Computed values

InAlO3 (R3m) was studied in PBE, where its electron effective mass equals 0.26 m_e.
HfSiC2 (P-4m2) (-0.75% biaxial strain in the (001) plane) was studied in r2SCAN, where its strain normal to the (001) plane equals 0.633 %.
cubic diamond (carbon) (-1% (001) biaxial strain) was studied in PBE+D3(BJ), where its volume equals 5.6 Å³/atom. In the lab, unstrained C (Fd-3m) shows a volume of 5.67 Å³/atom (diffraction).
Within PBEsol, sphalerite-type cadmium telluride (+1.5% (001) biaxial strain) is found to have a lowest optical phonon at the zone centre (negative if imaginary) of 137.7 cm⁻¹, a mean lattice thermal conductivity at 300 K of 6.375 W/(m K), a lattice thermal conductivity across the c axis at 300 K of 6.426 W/(m K), a lattice thermal conductivity along the c axis at 300 K of 6.272 W/(m K) and a mean lattice thermal conductivity at 300 K with a single isotope of each element of 6.516 W/(m K). Experimentally, unstrained CdTe (F-43m) has a thermal conductivity of 0.06 W/(cm K), or 6 W/(m K) (300 K). Experimentally, unstrained CdTe (sphalerite, F-43m) has a thermal conductivity of 5.85 W/(m K) (300 K). Experimentally, unstrained CdTe (zincblende, F-43m) has a thermal conductivity of 0.06 W/(cm K).
fcc silver (at 1.5 GPa) was studied in r2SCAN, where its resistivity at 300 K equals 1.7 μΩ cm. Measurements on Ag (cubic, Fm-3m) at ambient pressure find a resistivity of 1.59 μΩ cm (293 K).
Within HSE06, rock-salt MgSe (Fm-3m) is found to have a calculated smallest direct gap of 3.617 eV. Experiment gives MgSe (zinc blende, F-43m) a band gap of 4.05 eV (300 K).
Within PET-OMAD-S (machine-learned potential), m-zirconia (at 6 GPa) is found to have a shear modulus (Hill average) of 98.31 GPa, a Young's modulus (Hill average) of 248.2 GPa, a Poisson's ratio (Hill average) of 0.262, a longitudinal speed of sound in a polycrystal of 7.045 km/s, a transverse speed of sound in a polycrystal of 4.000 km/s and an elastic Debye temperature of 593.5 K. When ZrO2 (monoclinic, P21/c) at ambient pressure is measured, the shear modulus is 96.3 GPa (polycrystal, 298 K), the Young's modulus is 240 GPa (ceramic) and the Poisson's ratio is 0.3 (ceramic). When ZrO2 (phase not stated) at ambient pressure is measured, the longitudinal speed of sound is 7020 m/s (ceramic, sample density 5.70 g/cm3) and the transverse speed of sound is 3660 m/s (ceramic, sample density 5.70 g/cm3).
half-Heusler titanium cobalt antimonide (F-43m, cubic) (-1.2% (001) biaxial strain) was studied in PET-OMAD-S (machine-learned potential), where its mean lattice thermal conductivity at 300 K equals 19.46 W/(m K), its lattice thermal conductivity across the c axis at 300 K equals 19.70 W/(m K), its lattice thermal conductivity along the c axis at 300 K equals 18.99 W/(m K) and its mean lattice thermal conductivity at 300 K with a single isotope of each element equals 19.83 W/(m K). In the lab, unstrained TiCoSb (F-43m) shows a thermal conductivity of 25 W/(m K) (300 K) and a thermal conductivity of 19 W/(m K) (polycrystal, 295 K). In the lab, unstrained TiCoSb (half-Heusler, F-43m) shows a thermal conductivity of 8.07 W/(m K) (300 K, lattice part, electronic part subtracted by Wiedemann-Franz law).
Within PBEsol, Ti2InC MAX phase (under biaxial strain of +2% in the (0001) plane, other dimensions fixed) is found to have a resistivity from phonons at 300 K (in the basal plane) of 9.518 μΩ cm, a resistivity from phonons at 300 K (along c) of 44.46 μΩ cm, an electron-phonon coupling constant λ of 0.135 and an electrons' mean free path at 300 K of 17.71 nm. In experiments on unstrained Ti2InC (P63/mmc), the resistivity is 20 μΩ cm (polycrystal, 295 K).
InScAl2N4 (R-3m) was studied in PBEsol, where its mean lattice thermal conductivity at 300 K equals 10.99 W/(m K), its lattice thermal conductivity across the c axis at 300 K equals 13.12 W/(m K), its lattice thermal conductivity along the c axis at 300 K equals 6.739 W/(m K), its mean lattice thermal conductivity at 300 K with a single isotope of each element equals 11.00 W/(m K), its lowest optical phonon at the zone centre (negative if imaginary) equals 116.4 cm⁻¹ and its mean electronic relative permittivity equals 7.633.
CrB-type calcium monosilicide was studied in PBEsol, where its resistivity at 300 K equals 32.4 μΩ cm. In experiments on it, the resistivity is 61.8 μΩ cm (CrB type, 300 K, four-point van der Pauw).
Within PBEsol, RuAgCu2 (I-4m2) is found to have a Drude plasma energy (in the basal plane) of 2.850 eV, a Drude plasma energy (along c) of 2.892 eV, a resistivity times mean free path, ρλ (mean over directions) of 13.58 10⁻¹⁶ Ω m², a resistivity times mean free path, ρλ (in the basal plane) of 13.74 10⁻¹⁶ Ω m², a resistivity times mean free path, ρλ (along c) of 13.25 10⁻¹⁶ Ω m² and a Poisson's ratio (Hill average) of 0.401.